DFT results

PBEsol predicts that Bi₂MgO₆ (P4₂/mnm) (-1% biaxial strain in the (001) plane) has an energy difference ΔE with respect to the unstrained lattice of 1.911 meV atom⁻¹ and a mean in-plane stress σ∥ (positive = tensile) of -2.101 GPa.
PBEsol gives ordered InP₀.₅As₀.₂₅Sb₀.₂₅ (P3m1) a frequency of the lowest Γ-point optical mode (negative values denote imaginary frequencies) of 27.33 cm^-1.
BLYP predicts that CoPd₅ (R32) (at 12 GPa) has a net spin moment of 0.61 μB/atom.
PBEsol+SOC gives ordered Sn₂CTe₀.₅Se₀.₅ (P6̄m2) (remark: doubtful: it includes the strain energy of another functional's geometry) a formation energy of 0.55 eV per atom.
v2-sregTM gives NiTa₂O₆ (nickel tantalate) (Cmmm) (remark: not the ground state) a net spin moment of 0.22 μB/atom.
optPBE-vdW predicts that Pb₂STe₄Zn₃ (R3m) (remark: doubtful: it includes the strain energy of another functional's geometry) has a formation energy of -0.36 eV per atom.
PBEsol predicts that N₄Sc₂Sn₃ (P3̄m1) has a V/N of 14.2 Å³/atom.
HSE06 predicts that ordered In₀.₆Ga₀.₄Sb₀.₄As₀.₆ (Cm) has a calculated lowest direct bandgap of 0.340 eV.
r2SCAN+D3(BJ) gives SO₃ (sulfur trioxide) (P2₁/c) (+1% biaxial strain in the (001) plane) a V/N of 12.8 Å³/atom. In experiments on unstrained SO3 (P21/c), the volume is 13.78 Å³/atom (diffraction).
PBEsol gives Zr4N2O5 (I4cm) (+2% biaxial strain in the (110) plane) a static dielectric constant κ of 30.5.
LDA predicts that ordered Sc₀.₅Ga₀.₅Y₃N₄ (P3m1) (on the lattice of ScIn6GaN8) has a me* of 0.37 m₀.
PET-OMat-S (machine-learned potential) gives Hg₅MgSe₂Te₄ (P3m1) a Voigt–Reuss–Hill shear modulus of 12.96 GPa, an aggregate Young's modulus Y (VRH) of 34.60 GPa, a second-order elastic constant C11 of 53.75 GPa, a second-order elastic constant C12 of 29.31 GPa, a second-order elastic constant C13 of 21.92 GPa and a second-order elastic constant C33 of 61.20 GPa.
PBEsol predicts that AsCaMgPSr (Cmc2₁) has a formation energy of -1.09 eV per atom.
r2SCAN gives CoPt₆Rh₂Sc₃ (C2/m) a net spin moment of 0.23 μB/atom.
HSE06 gives cinnabar mercury telluride (-1.2% uniaxial strain along [0001]) a strong-absorption onset (α = 10 μm⁻¹) of 2.368 eV, a R at 589 nm of 35.76 %, a refractive index at 589 nm of 3.968, an extinction coefficient k at 589 nm of 0.156, a refractive index at 193 nm of 1.073 and an extinction coefficient k at 193 nm of 1.683. In the lab, unstrained HgTe (F-43m) shows a refractive index of 3.7.
r2SCAN gives ordered SrCd₀.₅Zn₀.₅OSe (P3m1) (on the lattice of Sr2CdZnO2S2) a compression modulus of 83 GPa.
mTASK predicts that B₄InN₅ (Imm2) has a me* of 0.47 m₀.
PET-OMat-S (machine-learned potential) gives C₃CrSiTi (P3m1) (on the lattice of WTiSiC3) a Voigt–Reuss–Hill shear modulus of 64.68 GPa, an aggregate Young's modulus Y (VRH) of 167.8 GPa, a second-order elastic constant C11 of 280.8 GPa, a second-order elastic constant C12 of 88.42 GPa, a second-order elastic constant C13 of 61.65 GPa and a second-order elastic constant C33 of 257.6 GPa.
rigid-ion Morse (force field) gives Sr₃Al₂O₆ (tristrontium aluminate) (I4/mmm) a frequency of the lowest Γ-point optical mode (negative values denote imaginary frequencies) of 80.98 cm^-1.
r2SCAN+D3(BJ) gives Bi₆S₂Se₂Te₅ (C2/m) a directionally averaged hole effective mass (harmonic mean) of 0.238 m₀.
rSCAN gives NaBaVF6 (P312) (-1% biaxial strain in the (0001) plane) a net spin moment of 0.22 μB/atom.
rVV10 predicts that TiSHI (R3m) has a second-order elastic constant C13 of 11.90 GPa, a second-order elastic constant C33 of 55.75 GPa, a second-order elastic constant C44 of 8.59 GPa, a 50th-percentile optical transition energy of 3.067 eV and a Poisson's ratio νH in the Hill approximation of 0.284.
rVV10 predicts that C10H8N2 (P21/c) (+1% uniaxial strain along [001]) (remark: doubtful) has a directionally averaged hole effective mass (harmonic mean) of 3.736 m₀.
PBEsol+DMFT gives CrH₆Na₃ (C2/m) (-1% biaxial strain in the (001) plane) a largest persistent d-electron local moment in the paramagnet of 3.282 μ_B and a highest instantaneous on-site magnetic moment of the d electrons of 3.458 μ_B.